DFT results

formula, space group, case, functional, remark, result, measured
Be3ZnO4, -, "(010) film, about 10 Å thick (on the ordered crystal's own axes), with Se for the outermost O", GGA-PBE, -, mean distance to the nearest neighbour 1.723 Å; height between the outermost atoms 11.53 Å; distance from a replaced site to the nearest atom of the rest of the film 2.319 Å, -
WMoS4, Pm, "sheet, 2 layers", PBE+D3(BJ), -, calculated band gap 1.2 eV, "WMoS4 (alloy, P63/mmc): band gap = 2.2 eV (1 layer, 300 K, scanning tunnelling spectroscopy)"
Cr2 Mg1 O4, I4₁/amd, "Li replacing Mg, 1/4 substitution", TPSS, doubtful, net spin moment of the cell 0.000 μB; largest spin moment on one atom 2.659 μB, -
Tl3AsSe3, R3m, -, r²SCAN, -, formation energy -0.4 eV per atom, -
Ge2 N3 Na1, Cmc2₁, -, PET-OMat-S (machine-learned potential), -, volume 13 Å³ per atom, -
gamma-GaSe, R3m, -, SevenNet-l3i5+D3(BJ) (machine-learned potential), -, volume 25 Å³ per atom, GaSe (P63/mmc): volume = 24.24 Å³/atom (diffraction)
Pb1 Se1 Sn1 Te1, R3m, "(112̄0) slab, film thickness 8.8 Å", LDA, doubtful: it includes the strain energy of another functional's geometry, surface energy 0.4 J/m², -
CaCuP, P63/mmc, "(11-20) surface, 4.0 Å film", r²SCAN, -, electron affinity 2.7 eV, -
Hf2TiC3, I4/mmm, "(110) surface, 4.5 Å film", r²SCAN, -, calculated band gap 0.0 eV, -
Ir1 La1 Si3, I4mm, "(100) slab, film thickness 8.5 Å", GGA-PBE, -, density of states within about 0.2 eV of the Fermi level 0.468 states/eV per atom, -
Zr8N8Cl6IBr, -, sheet, PET-OMAD-S (machine-learned potential), -, energy of mixing from Zr4N4Cl3Br and Zr4N4Cl3I as such sheets 0.124 meV/atom, -
B1 N1, P6̄m2, "neutral interstitial O, supercell of 36 atoms, under nitrogen-rich conditions", rev-vdW-DF2, -, formation energy 1.5 eV, -
orthorhombic MgSiN2, Pna21, "Sb substituting for Si, 1 in 8", HSE06@PBE, -, calculated widest gap near the Fermi level 2.618 eV; calculated gap between filled and empty levels 1.142 eV; net spin moment of the cell 1 μB; largest spin moment on one atom 0.138 μB, undoped MgSiN2 (Pna21): band gap = 5.6 eV (X-ray emission and absorption)
Ca4 Sr3, Cm, -, WC, -, density of states within about 0.4 eV of the Fermi level 1.052 states/eV per atom, -
Bi1 Ge1 Sc1 Se2 Te2, Pmm2, -, GGA-PBE, -, density 5.806 g/cm³; mean distance to the nearest neighbour 2.748 Å; lattice constant a 5.820 Å; lattice constant b 5.920 Å; lattice constant c 12.28 Å; mean distance from Sc to its 6 nearest neighbours 2.890 Å, -
SnF4, I4/mmm, "sheet, 3 layers", HSE06@PBE, -, calculated smallest direct gap 5.897 eV, -
InAl2AsSb2, Cm, "(010) surface, 4.4 Å film", HSE06+D3(BJ), -, ionization energy 5.6 eV, -
Al4 F3 N3, C2, "(100) slab, film thickness 16.2 Å", GGA-PBEsol, -, surface energy 1.9 J/m², -
Sr2TiNbO6, P4/mmm, -, LDA (VWN), -, density of states within about 0.4 eV of the Fermi level 0.212 states/eV per atom, -
rock-salt TiN, Fm-3m, -, GGA-PBEsol, -, lattice constant a 4.204 Å; density 5.532 g/cm³; mean distance to the nearest neighbour 2.102 Å; shortest distance between two atoms 2.102 Å, "a = 4.225 Å (NaCl type (B1)), density = 5.4 g/cm³ (face-centred cubic, 298 K)"
Co1 Fe9 Pt2, P2/m, "neutral Fe-site vacancy (site 6 of 6), 24-atom supercell", r²SCAN, -, largest shift of a host atom 0.078 Å, -
C1 La1 Lu1 O1, R3m, "(112̄0) slab, film thickness 7.1 Å", r²SCAN, -, ionization energy 2.7 eV, -
Ba2N, R-3m, "(11-20) surface, 5.9 Å film", r²SCAN, -, work function 2.1 eV, -
Mo1 S2 Te2 W1, P3m1, "As replacing S (next to 3 W), dopant: As, 25%", r2SCAN+rVV10, "doubtful: the moment doesn't fit the electron count, so bands are partly filled on this k-mesh", calculated gap between filled and empty levels 0.000 eV, -
Hf1 O3 Sn1, R3̄, "nanosheet, 1L", HSE06@PBE, -, electron affinity 1.5 eV, -
Ga5P2As2Sb, Cm, -, PET-MAD-S 1.6 (machine-learned potential), -, lowest optical phonon at the zone centre (negative if imaginary) 63.75 cm⁻¹, -
Co1 Cu2 Mn4 Ni1 Sb4, I4̄2m, -, GGA-PBEsol, -, formation energy 0.0 eV per atom, -
LaBN2, P-1, -, HSE06@PBE, -, calculated widest gap near the Fermi level 3.455 eV; calculated gap between filled and empty levels 3.455 eV, -
monoclinic LaTaO₄, P2₁/c, -, GGA-PBE, -, lattice constant a 7.764 Å; lattice constant b 5.591 Å; lattice constant c 7.862 Å, "a = 7.701, b = 5.561 Å (monoclinic P21/c, ceramic, powder XRD, on the paper's own axes)"
Br1 Cl5 Rb2 Sn1, I4mm, -, GGA-PBE, -, electron effective mass 0.54 electron masses, -
Ge1 Ni2 Pd2 Si3, Pm, -, GGA-PBEsol, -, density 7.451 g/cm³; mean distance to the nearest neighbour 2.347 Å; lattice constant a 5.398 Å; lattice constant b 3.421 Å; lattice constant c 5.880 Å; β of the conventional cell 90.06 °, -
B2 Co1 Fe1, I4̄m2, -, MACE-MPA-0 (machine-learned potential), -, formation energy -0.4 eV per atom, -